* gallium selenide (P-6m2): PBE+D3(BJ) volume 24.4 Å³ per atom; vs experiment: volume = 24.14 Å³/atom (diffraction)
* orthorhombic magnesium germanium nitride, (010) slab, d_slab = 13.3 Å: GGA-PBEsol electron affinity 3.30 eV
* GaBAs2 (Pmn21): GGA-PBE density 5.188 g/cm³, mean distance to the nearest neighbour 2.180 Å, lattice constant a 3.705 Å, lattice constant b 7.548 Å, lattice constant c 5.274 Å, mean distance from B to its 4 nearest neighbours 2.150 Å
* PtNiTe2 (P-3m1), (10-10) surface, 14.5 Å film: GGA-PBE work function 4.67 eV
* TiMo2Si6 (C222): r2SCAN+SOC density of states within about 0.4 eV of the Fermi level 0.333 states/eV per atom
* rhombohedral Sb (R-3m), (11-20) surface, 13.1 Å film: GGA-PBE work function 4.29 eV; vs experiment: Sb (rhombohedral, R-3m): work function = 4.55 eV
* C14 Mg2Y (P63/mmc), neutral vacancy on the Y sublattice, 36-site supercell, μ_Y at the Y-rich limit: GGA-PBEsol formation energy 1.79 eV
* lithium nickel oxide (C2/m), (100) slab, d_slab = 7.1 Å: GGA-PBEsol density of states within about 0.2 eV of the Fermi level 0.473 states/eV per atom, spin polarisation near the Fermi level -76.46 %, largest spin moment on one atom 0.651 μB
* CuC2N2S2 (P-1): PBE+D3(BJ) lattice constant a 3.815 Å, lattice constant b 5.531 Å, lattice constant c 5.986 Å; vs experiment: a = 3.916, b = 5.656, c = 6.068 Å (triclinic chain structure, 295 K, synchrotron powder XRD, on the paper's own axes)
* CdZnO2 (Pmm2), neutral vacancy on the Cd sublattice, (100) biaxial strain ε = +1% (indexed on the ordered crystal's axes), 32 atoms per cell: r²SCAN net spin moment of the cell 2 μB, largest spin moment on one atom 0.313 μB
* W3SiC4 (P-43m): GGA-PBEsol formation energy 0.49 eV per atom
* YbH2 (Pnma), (001) surface, 9.8 Å film: PET-OMat-S (machine-learned potential) surface energy 0.53 J/m²
* palladium: PW91 longitudinal speed of sound in a polycrystal 4.313 km/s, transverse speed of sound in a polycrystal 1.761 km/s, elastic Debye temperature 239.4 K; vs experiment: longitudinal speed of sound = 4540 m/s (fcc, 293 K), transverse speed of sound = 1.9 km/s (fcc), Debye temperature = 275 K (from elastic constants, elastic constants extrapolated to 0 K)
* MoFe3 (P63/mmc), (0001) surface, 6.1 Å film: GGA-PBEsol surface energy 3.04 J/m²
* MoTe2 (P21/m), sheet, 1 layer: PBE+rVV10L density of states within about 0.2 eV of the Fermi level 0.260 states/eV per atom
* lutetium monosulfide (P63/mmc), (10-10) slab, d_slab = 15.7 Å: vdW-DF2 (remark: doubtful: it includes the strain energy of another functional's geometry) surface energy 0.84 J/m²
* MgZnSiGeO6 (R3), neutral vacancy on the Ge sublattice, relative to the pure elements, supercell of 40 atoms: PET-OMat-S (machine-learned potential) formation energy 9.47 eV
* Zr2CN (P4/mmm), (110) slab, d_slab = 11.5 Å: r²SCAN surface energy 1.60 J/m²
* Ti3Ta3Ru4Cu2 (P-3m1): r²SCAN density of states within about 0.4 eV of the Fermi level 0.521 states/eV per atom
* ScGe2SbTe5 (P3m1), neutral Sb vacancy, 36-atom cell, from the pure elements: rVV10 formation energy 1.11 eV
* Zn4S2SeTe (Pm), neutral vacancy on the Zn sublattice (site 2 of 4), relative to the pure elements, supercell of 32 atoms: SevenNet-l3i5 (machine-learned potential) formation energy 2.02 eV
* ZrSi2 (Cmcm), (001) surface, 9.2 Å film: GGA-PBE surface energy 1.51 J/m²
* AlGaH6 (Imma), neutral vacancy on the H sublattice (next to 2 Ga), relative to the pure elements, supercell of 32 atoms: PW91 (remark: doubtful: it includes the strain energy of another functional's geometry) formation energy 0.64 eV
* IrGa3 (P42/mnm), (100) surface, 13.0 Å film: GGA-PBEsol density of states within about 0.2 eV of the Fermi level 0.385 states/eV per atom
* ScAlN2 (P3m1), (11-20) slab, d_slab = 8.3 Å: PET-OMAD-S (machine-learned potential) surface energy 1.51 J/m²
* Pt2GeSi (Pmc21): GGA-PBEsol lattice constant a 3.651 Å, lattice constant b 6.014 Å, lattice constant c 5.649 Å, density 13.14 g/cm³, mean distance to the nearest neighbour 2.434 Å, shortest distance between two atoms 2.394 Å
* MgTe3 (P-421m): r²SCAN volume 36.1 Å³ per atom
* In2AlN3 (Imm2), (010) slab, d_slab = 20.3 Å: GGA-PBE ionization energy 5.09 eV
* CuAu-ordered InGaSb2: HSE (remark: doubtful: it includes the strain energy of another functional's geometry) energy of mixing from InSb and GaSb in the F-43m structure 16.50 meV/atom
* In2Ga3N5 (R3m), neutral Li at an interstitial site, cell size N_atoms = 30: GGA-PBE theoretical widest gap near the Fermi level 0.374 eV, theoretical gap between filled and empty levels 0.000 eV; vs experiment: In2Ga3N5 (alloy, P63mc): band gap = 2.05 eV (film, optical transmission)
* Sn2PbSi (Pmm2), In substituting for Sn (next to 2 Pb and 2 Sn), 6.25% In: GGA-PBE density of states within about 0.4 eV of the Fermi level 0.203 states/eV per atom
* NbSiC2, (11-20)-oriented film, thickness ~8 Å, W replacing the outermost Nb atoms: r²SCAN theoretical band gap 0.00 eV